## MnKCO3F [No. 187]
LDA results
remark: not the ground state
volume per atom: 12.3 Å3/atom

## CuScS2 [No. 156], at 6 GPa
PBE results
volume change: -5.978 %

## Mo3V3Ta2 [No. 25]
LDA results
calculated band-gap energy: 0.00 eV

## Al3P2As [No. 156]
PBEsol results
volume per atom: 21.3 Å3/atom

## In2PSb [P-4m2]
PBE results
unit-cell parameter a: 4.445 Å
unit-cell edge length c: 6.319 Å
ρ_calc: 5.086 g/cm³
mean nearest-neighbour (NN) spacing: 2.684 Å

## MnHfO2Br2 [Pmm2], +1.2% uniaxial strain along [010]
vdW-DF-C09 results
magnetic moment per atom: 0.00 μB per atom

## Nb2BiSbS4 [No. 164], +1% biaxial strain in the (0001) plane
r²SCAN results
remark: doubtful
electronic density of states near the Fermi level (within about 0.2 eV): 0.194 states/eV per atom

## hexagonal close-packed Nb
revPBE results
electronic density of states near the Fermi level (within about 0.2 eV): 1.421 states/eV per atom
mean Fermi speed: 4.774 10⁵ m/s

## Ni7Pt2Fe2Mn [No. 47], +2% uniaxial strain along [001], other dimensions held
PET-OMat-S (machine-learned potential) results
ΔE vs. the undeformed cell: 3.709 meV atom⁻¹
uniaxial stress σ (positive in tension): 4.883 GPa

## ReAsF [No. 187], at 1.5 GPa
rev-vdW-DF2 results
remark: doubtful: the cell isn't fully relaxed
volume per atom: 14.7 Å3/atom

## ordered W0.5Mo0.5Se2, freestanding sheet, +1% biaxial strain in its plane
PBE results
direction-averaged hole mass mh (harmonic mean): 0.502 mₑ

## ordered Ga0.2Al0.8Sb [No. 44], +0.75% biaxial strain in the (100) plane
PBEsol results
remark: without LO-TO splitting
highest-frequency Γ mode without LO–TO splitting: 315 cm^-1

## rock-salt InN [No. 225]
rev-vdW-DF2 results
volume per atom: 13.1 Å3/atom
measured: InN (P63mc): volume 15.39 Å³/atom (diffraction)

## pyrargyrite (Ag3SbS3), -2.4% biaxial strain in the (0001) plane, other dimensions held
PW91 results
remark: doubtful: the gap is so narrow that the bands may be inverted
CBM effective mass: 0.43 mₑ

## Al6P5N [No. 157]
PBE results
calculated minimum direct band gap: 1.625 eV

## GaSc3O6 [No. 146]
PBE0 results
calculated minimum direct band gap: 7.088 eV

## Sn2HgAu9 [No. 5], +3% biaxial strain in the (001) plane, other dimensions held
LDA results
electronic density of states near the Fermi level (within about 0.4 eV): 0.305 states/eV per atom

## InGa2P3 [No. 156], -2.25% biaxial strain in the (0001) plane, other dimensions held
PET-OMAD-S (machine-learned potential) results
ΔE vs. the undeformed cell: 12.60 meV atom⁻¹
average in-plane normal stress (+ tensile, − compressive): -4.322 GPa

## InSc2N3 [No. 71], +2.4% biaxial strain in the (001) plane
PBEsol results
low-frequency dielectric constant: 56.4

## Ca3NF3 [Pm-3m]
PBE results
direction-averaged hole mass mh (harmonic mean): 0.683 mₑ

## Mn3Ga [Pm-3n]
PET-OMat-S (machine-learned potential) results
polycrystalline shear modulus in the Voigt-Reuss-Hill approximation: 103.7 GPa
Hill Young's modulus EH: 260.2 GPa
elastic modulus C11: 341.9 GPa
elastic modulus C12: 94.08 GPa
elastic modulus C44: 92.04 GPa
Poisson's ratio νH in the Hill approximation: 0.255

## ordered Sn0.375Si0.625 [No. 215], +2.4% uniaxial strain along [111]
B3LYP results
calculated minimum direct band gap: 1.641 eV

## 4H-SnS2
HSE06@PBE results
calculated minimum direct band gap: 2.207 eV
measured: SnS2 (CdI2 type, P-3m1): smallest direct gap 2.88 eV (single crystal, forbidden direct transitions, optical absorption)

## Au2Ga2SbBi3 [No. 6]
MACE-MPA-0 (machine-learned potential) results
remark: without LO-TO splitting
highest-frequency Γ mode without LO–TO splitting: 134 cm^-1